Simulation summary

rev-vdW-DF2 run on Ge2Mo3C3Sn2 (No. 156) finished: ρ_calc = 6.674 g/cm^3, average distance from each atom to its closest neighbor = 2.235 angstrom, a-axis lattice constant = 3.341 angstrom, unit cell dimension c = 18.19 angstrom, average distance from the Mo site to the atoms in its nearest-neighbour shell = 2.017 angstrom
DFT-PBEsol run on Mn (manganese metal) (No. 229) finished: ρ_calc = 8.695 g/cm^3, average distance from each atom to its closest neighbor = 2.389 angstrom, a-axis lattice constant = 2.758 angstrom, average Mn-site bond length (8 nearest neighbors) = 2.389 angstrom; vs expt.: Mn (bcc): density = 7.43 g/cm³ (293 K)
DFT-PBEsol run on Mg3Zn2Se5 (Immm) finished: ρ_calc = 5.096 g/cm^3, average distance from each atom to its closest neighbor = 2.657 angstrom, a-axis lattice constant = 3.807 angstrom, b-axis length = 5.383 angstrom, unit cell dimension c = 19.03 angstrom, average Se-site bond length (6 nearest neighbors) = 2.692 angstrom
DFT-PBEsol run on AgScTa2O7 (No. 123) finished: ρ_calc = 6.870 g/cm^3, average distance from each atom to its closest neighbor = 2.067 angstrom, a-axis lattice constant = 3.764 angstrom, unit cell dimension c = 10.69 angstrom, average Sc-site bond length (12 nearest neighbors) = 2.556 angstrom
DFT-PBEsol run on HgP2 (P43212) finished: ρ_calc = 6.418 g/cm^3, average distance from each atom to its closest neighbor = 2.282 angstrom, a-axis lattice constant = 5.259 angstrom, unit cell dimension c = 19.65 angstrom, average Hg-site bond length (4 nearest neighbors) = 2.551 angstrom
DFT (r2SCAN) run on ordered GaP0.5As0.5 (No. 156), P3m1-ordered, unlike-pair fraction 17% finished: ρ_calc = 4.747 g/cm^3, average distance from each atom to its closest neighbor = 2.390 angstrom, a-axis lattice constant = 3.930 angstrom, unit cell dimension c = 19.25 angstrom
DFT (r2SCAN) run on 15R-zinc(II) sulfide finished: ρ_calc = 4.138 g/cm^3, average distance from each atom to its closest neighbor = 2.332 angstrom, a-axis lattice constant = 3.808 angstrom, unit cell dimension c = 46.72 angstrom, smallest separation between any zinc atom and another atom = 2.332 angstrom; vs expt.: a = 3.82, c = 46.8 Å (15R, hexagonal axes); ZnS (phase not stated): density = 4.09 g/cm³ (298 K, CVD)
DFT-PBEsol run on ZrNiAl-type YPdAl finished: ρ_calc = 6.359 g/cm^3, average distance from each atom to its closest neighbor = 2.753 angstrom, a-axis lattice constant = 7.067 angstrom, unit cell dimension c = 4.027 angstrom, average distance from the Pd site to the atoms in its nearest-neighbour shell = 2.807 angstrom; vs expt.: a = 7.22, c = 3.943 Å (300 K, X-ray powder diffraction)
DFT-PBE run on CsW2S6 (Fd-3m) finished: ρ_calc = 4.584 g/cm^3, average distance from each atom to its closest neighbor = 2.546 angstrom, a-axis lattice constant = 12.62 angstrom, average S-site bond length (2 nearest neighbors) = 2.374 angstrom
DFT-PBE run on La4Al3FeO12 (No. 229), under biaxial strain of -1.2% in the (001) plane finished: ρ_calc = 6.691 g/cm^3, average distance from each atom to its closest neighbor = 2.043 angstrom, shortest bond length from Al to its first coordination sphere = 1.874 angstrom, longest Al–neighbour distance in the first coordination sphere = 1.932 angstrom, perpendicular strain ε⊥ along the (001) normal = 1.315 %
DFT-PBE run on Y4Sc2InGaN8 (No. 6) finished: ρ_calc = 5.876 g/cm^3, average distance from each atom to its closest neighbor = 2.314 angstrom, a-axis lattice constant = 5.812 angstrom, b-axis length = 3.362 angstrom, unit cell dimension c = 10.91 angstrom, β (conventional cell) = 100.4 °
DFT-PBEsol run on Ir2TlPb2 (No. 164) finished: ρ_calc = 15.58 g/cm^3, average distance from each atom to its closest neighbor = 2.803 angstrom, a-axis lattice constant = 4.702 angstrom, unit cell dimension c = 5.585 angstrom, average Pb-site bond length (5 nearest neighbors) = 2.860 angstrom
DFT-PBE run on BiSbSe3 (Pmc21) finished: ρ_calc = 6.251 g/cm^3, average distance from each atom to its closest neighbor = 2.734 angstrom, a-axis lattice constant = 4.098 angstrom, b-axis length = 11.53 angstrom, unit cell dimension c = 12.76 angstrom, average distance from the Se site to the atoms in its nearest-neighbour shell = 2.911 angstrom
DFT-PBEsol run on RhAgCd4 (No. 139) finished: ρ_calc = 8.599 g/cm^3, average distance from each atom to its closest neighbor = 2.755 angstrom, a-axis lattice constant = 6.611 angstrom, unit cell dimension c = 5.836 angstrom, average Ag-site bond length (10 nearest neighbors) = 2.788 angstrom
DFT-PBEsol run on ZnIn2TiN4 (P-6m2) finished: ρ_calc = 6.299 g/cm^3, average distance from each atom to its closest neighbor = 2.050 angstrom, a-axis lattice constant = 3.466 angstrom, unit cell dimension c = 10.11 angstrom, average Zn-site bond length (3 nearest neighbors) = 2.001 angstrom
DFT-PBEsol run on Zr3N4 (I-43d) finished: ρ_calc = 5.014 g/cm^3, average distance from each atom to its closest neighbor = 2.065 angstrom, a-axis lattice constant = 7.587 angstrom, average Zr-site bond length (4 nearest neighbors) = 2.065 angstrom; vs expt.: Zr3N4 (phase not stated): density = 5.9 g/cm³